[PET-OMat-S+D3(BJ) (machine-learned potential)] HgBr2 (Cmc21): V/N = 32.5 A^3/atom; vs experiment: volume = 32.73 Å³/atom (diffraction)
[PET-OMat-S+D3(BJ) (machine-learned potential)] KRb3Li4Te4 (P-1): V/N = 30.2 A^3/atom
[SevenNet-0 (machine-learned potential)] ZnRhF6 (P3): V/N = 13.4 A^3/atom
[HSE06+D3(BJ)] C12H24N2S2 (P-1), at a pressure of 3 GPa (remark: doubtful: the cell isn't fully relaxed): V/N = 7.5 A^3/atom
[r2SCAN meta-GGA] Hf2NiSi2 (C2/m), (001) biaxial strain, ε = +1.2%: V/N = 15.6 A^3/atom
[r2SCAN+D3(BJ)] InGa2S4 (Pm): V/N = 20.2 A^3/atom
[HSE06 hybrid DFT] Cs4SnPb3Br12 (I4/m): V/N = 40.9 A^3/atom
[vdW-DF3-opt2] NaGaS2 (I-42d): V/N = 22.6 A^3/atom
[DFT (PBEsol)] YPd5Al2 (I4/mmm), at 10 GPa: V/N = 14.6 A^3/atom
[r2SCAN meta-GGA] CdHg3Zn4Te8 (P3m1): V/N = 31.9 A^3/atom
[DFT (PBEsol)] PuTl3 (Pm-3m), +4.5% biaxial strain in the (111) plane: V/N = 27.3 A^3/atom
[r2SCAN-L] IrAl2 (Fm-3m), +1% uniaxial deformation along [111]: V/N = 16.8 A^3/atom
[DFT (PBEsol)] Sc2NiIn8 (P4/mmm): V/N = 21.2 A^3/atom
[r2SCAN meta-GGA] In5Ga2AlN8 (P3m1): V/N = 13.9 A^3/atom
[HSE06+D3(BJ)] C6H4FN3 (Fdd2): V/N = 10.9 A^3/atom
[DFT (PBEsol)] hexagonal WSi2 (P6222), +1.6% uniaxial strain along [1-100]: V/N = 13.5 A^3/atom; vs experiment: unstrained WSi2 (I4/mmm): volume = 13.48 Å³/atom (diffraction)
[Stillinger-Weber (force field)] Cd3Hg3S4Te2 (P3m1): V/N = 27.5 A^3/atom
[PET-OMat-S (machine-learned potential)] TiTaGe (P4/nmm): V/N = 17.3 A^3/atom
[HSE06 hybrid DFT] HfZrNb4Mo2C6 (Pm): V/N = 12.3 A^3/atom
[r2SCAN+rVV10] NbMoTe4 (P-3m1), (0001) biaxial strain, ε = +2%: V/N = 27.2 A^3/atom
[DFT-LDA] WTa5Al2 (P-4m2): V/N = 16.3 A^3/atom
[PET-OMAD-S (machine-learned potential)] GaSnBi (I4mm), (100) biaxial strain, ε = +1%: V/N = 25.1 A^3/atom
[r2SCAN meta-GGA] cubic potassium hexabromotellurate(IV) (Fm-3m), -1% uniaxial deformation along [001]: V/N = 34.6 A^3/atom; vs experiment: unstrained K2TeBr6 (Fm-3m): volume = 34.47 Å³/atom (diffraction)
[r2SCAN meta-GGA] SrTaAsO6 (P312): V/N = 13.6 A^3/atom